DFT results

Within AK13, BaZnTe2O7 (No. 40) is found to have a theoretical minimum vertical band gap of 2.549 eV.
Within r2SCAN+SOC, V3Cr (P4/mmm) is found to have a density of states within about 0.2 eV of the Fermi energy of 1.409 states/eV per atom.
Within HSE06, InSbTeO6 (P312) is found to have a V/N of 16.7 Å3/atom.
Within PET-OMat-S+D3(BJ) (machine-learned potential), Cd3SeS2 (No. 36) is found to have a ΔE_mix vs. P63mc CdS and P63mc CdSe of 1.379 meV/atom.
LaNi2Ge (No. 166) was studied in PBEsol, where its elastic stiffness coefficient c33 equals 138.6 GPa, its elastic stiffness coefficient c44 equals 15.42 GPa, its directionally averaged bare plasma frequency equals 4.867 eV, its unscreened plasma energy in the basal plane equals 5.499 eV, its Drude plasma energy ħω_p along the c axis equals 3.255 eV and its bulk resistivity × MFP, directional mean equals 11.20 10⁻¹⁶ Ω m².
Within HSE06, AgCuTl2S4 (No. 121) (biaxially strained by +1.2% in the (001) plane) is found to have a theoretical minimum vertical band gap of 0.158 eV, a strain energy of 1.213 meV/atom and an average in-plane stress (tensile positive) of 0.697 GPa.
In2Si2O7 (C2/m) was studied in r2SCAN, where its V/N equals 12.0 Å3/atom. Measurements on it find a volume of 11.89 Å³/atom (300 K, diffraction).
Within PET-OMat-S (machine-learned potential), SrCaSe6 (P-4) is found to have a K0 of 37 GPa.
Within r2SCAN, Hf4GaGe (I422) is found to have a V/N of 19.4 Å3/atom.
Within PBE0, Cd3ZnS3Te (No. 156) (biaxially strained by +3% in the (0001) plane) is found to have a theoretical bandgap of 1.42 eV.
K4ZnSb2 (R-3m) (+2% biaxial strain in the (10-10) plane, other dimensions held) was studied in DD-RSH-CAM, where its theoretical bandgap equals 1.89 eV.
Al2BP3 (No. 44) (biaxially strained by +0.75% in the (001) plane) was studied in HSE06, where its theoretical minimum vertical band gap equals 1.923 eV.
Within HSEsol+SOC, Cs2GeP2 (No. 72) is found to have a theoretical bandgap of 1.88 eV.
Within r2SCAN, MgGeP2 (I-42d) (-2% biaxial strain in the (100) plane) (remark: without LO-TO splitting) is found to have a maximum zone-center phonon frequency (no LO-TO splitting) of 398 cm⁻¹.
Within RPA@r2SCAN, AlPSnS (P3m1) is found to have a formation energy of -0.56 eV/atom.
Within r2SCAN, Sr4YSc7O16 (Pm) (at 8 GPa) (remark: without LO-TO splitting) is found to have a maximum zone-center phonon frequency (no LO-TO splitting) of 687 cm⁻¹.